Simulation summary

LaZn [Pm-3m, No. 221] by LDA -> density of states within about 0.2 eV of the Fermi energy 0.974 states/eV per atom, Fermi-surface average of vF 4.658 10⁵ m/s
Ti₂Ag [I4/mmm, No. 139] by LDA -> density of states within about 0.2 eV of the Fermi energy 0.777 states/eV per atom, Fermi-surface average of vF 3.196 10⁵ m/s
NiAs-type scandium monotelluride [P6₃/mmc, No. 194] by PW91 -> density of states within about 0.2 eV of the Fermi energy 0.780 states/eV per atom, Fermi-surface average of vF 3.188 10⁵ m/s
Ti₂TaNbC₄ [P4/mmm, No. 123], in the Hf₂TaNbC₄ lattice by PBEsol -> density of states within about 0.2 eV of the Fermi energy 0.337 states/eV per atom
TiWCuNi [F-43m, No. 216] by PBE -> density of states within about 0.2 eV of the Fermi energy 1.310 states/eV per atom, Fermi-surface average of vF 2.072 10⁵ m/s, spin polarization around the Fermi energy -9.54 %, maximum atom-resolved spin moment 0.240 Bohr magnetons
Nb₃VN₄ [P-6m2, No. 187] by PBEsol -> density of states within about 0.2 eV of the Fermi energy 0.273 states/eV per atom
D022 TaAl3 [I4/mmm] by PBE -> density of states within about 0.2 eV of the Fermi energy 0.155 states/eV per atom, Fermi-surface average of vF 3.493 10⁵ m/s
MoCu₂Al [F-43m, No. 216], in the NiCu₂Al lattice by PBEsol -> density of states within about 0.2 eV of the Fermi energy 0.973 states/eV per atom, Fermi-surface average of vF 2.117 10⁵ m/s
TiVC₂ [P4/mmm, No. 123] by PBEsol -> density of states within about 0.2 eV of the Fermi energy 0.415 states/eV per atom, Fermi-surface average of vF 4.402 10⁵ m/s, isotropic shear modulus μ (Hill approximation) 214.2 GPa, VRH-averaged elastic modulus E 517.4 GPa, stiffness matrix element C11 569.1 GPa, stiffness matrix element C12 186.9 GPa
HfTaCN [P4/mmm], on the lattice of TiTaCN by PBEsol -> density of states within about 0.2 eV of the Fermi energy 0.269 states/eV per atom, Fermi-surface average of vF 10.04 10⁵ m/s, direction-averaged Drude plasma frequency 8.452 eV, intraband plasma frequency ωp (E ∥ ab) 8.272 eV, Drude ħω_p (c-axis component) 8.802 eV, ρ × λ (directional average) 7.007 10⁻¹⁶ Ω m²
MoAg [Pmma, No. 51], in the MoIr lattice by PBEsol -> density of states within about 0.2 eV of the Fermi energy 0.694 states/eV per atom, Fermi-surface average of vF 4.557 10⁵ m/s, direction-averaged Drude plasma frequency 5.756 eV, ρ × λ (directional average) 8.328 10⁻¹⁶ Ω m²
hcp Sc [P63/mmc] by r2SCAN -> density of states within about 0.2 eV of the Fermi energy 1.931 states/eV per atom, Fermi-surface average of vF 2.365 10⁵ m/s, isotropic shear modulus μ (Hill approximation) 27.93 GPa, VRH-averaged elastic modulus E 71.68 GPa, stiffness matrix element C11 99.04 GPa, stiffness matrix element C12 43.83 GPa [measured: shear modulus 29.1 GPa (hexagonal), Young's modulus 75.2 GPa (298 K), C11 98.1 GPa (α, close-packed hexagonal, single crystal, 300 K), C12 44.8 GPa (single crystal, 300 K)]
Ti₂CuAl [I4/mmm, No. 139] by r2SCAN -> density of states within about 0.2 eV of the Fermi energy 1.094 states/eV per atom, Fermi-surface average of vF 3.327 10⁵ m/s, direction-averaged Drude plasma frequency 5.119 eV, intraband plasma frequency ωp (E ∥ ab) 5.437 eV, Drude ħω_p (c-axis component) 4.413 eV, ρ × λ (directional average) 7.314 10⁻¹⁶ Ω m²
Au₂CuAl [I-4m2, No. 119] by r2SCAN -> density of states within about 0.2 eV of the Fermi energy 0.237 states/eV per atom, isotropic shear modulus μ (Hill approximation) 24.67 GPa, VRH-averaged elastic modulus E 70.27 GPa, stiffness matrix element C11 174.4 GPa, stiffness matrix element C12 170.9 GPa, stiffness matrix element C13 121.5 GPa
LaRhSi₃ [I4mm, No. 107] by r2SCAN -> density of states within about 0.2 eV of the Fermi energy 0.335 states/eV per atom, direction-averaged Drude plasma frequency 4.235 eV, intraband plasma frequency ωp (E ∥ ab) 4.354 eV, Drude ħω_p (c-axis component) 3.985 eV, ρ × λ (directional average) 17.11 10⁻¹⁶ Ω m², resistivity–mean free path product in the basal plane 16.58 10⁻¹⁶ Ω m²
AlB2-type VB2 [P6/mmm], at 15 GPa by LDA -> density of states within about 0.2 eV of the Fermi energy 0.360 states/eV per atom, Fermi-surface average of vF 5.350 10⁵ m/s, direction-averaged Drude plasma frequency 6.478 eV, intraband plasma frequency ωp (E ∥ ab) 6.187 eV, Drude ħω_p (c-axis component) 7.025 eV, ρ × λ (directional average) 6.829 10⁻¹⁶ Ω m²
BV₂ [P-3m1, No. 164] by LDA -> density of states within about 0.2 eV of the Fermi energy 0.724 states/eV per atom, Fermi-surface average of vF 3.223 10⁵ m/s
tin arsenide [I4mm, No. 107] by r2SCAN -> density of states within about 0.2 eV of the Fermi energy 0.248 states/eV per atom, Fermi-surface average of vF 14.00 10⁵ m/s, direction-averaged Drude plasma frequency 7.174 eV, intraband plasma frequency ωp (E ∥ ab) 8.604 eV, Drude ħω_p (c-axis component) 2.519 eV, ρ × λ (directional average) 13.47 10⁻¹⁶ Ω m²
Al₂Ti [Immm, No. 71] by r2SCAN -> density of states within about 0.2 eV of the Fermi energy 0.857 states/eV per atom, Fermi-surface average of vF 3.498 10⁵ m/s
RuWN [P4/nmm, No. 129] by r2SCAN -> density of states within about 0.2 eV of the Fermi energy 0.683 states/eV per atom
δ′-LiAl3 [Pm-3m] by r2SCAN -> density of states within about 0.2 eV of the Fermi energy 0.299 states/eV per atom, Fermi-surface average of vF 12.20 10⁵ m/s, direction-averaged Drude plasma frequency 8.795 eV, ρ × λ (directional average) 8.257 10⁻¹⁶ Ω m²
rock-salt scandium arsenide [Fm-3m, No. 225] by r2SCAN -> density of states within about 0.2 eV of the Fermi energy 0.108 states/eV per atom, direction-averaged Drude plasma frequency 2.591 eV, ρ × λ (directional average) 52.58 10⁻¹⁶ Ω m²
CuTiS₂ [P-3m1, No. 164] by LDA (VWN) -> density of states within about 0.2 eV of the Fermi energy 0.607 states/eV per atom, Fermi-surface average of vF 3.483 10⁵ m/s
AgLi [I4₁/amd, No. 141] by WC -> density of states within about 0.2 eV of the Fermi energy 0.317 states/eV per atom, Fermi-surface average of vF 8.877 10⁵ m/s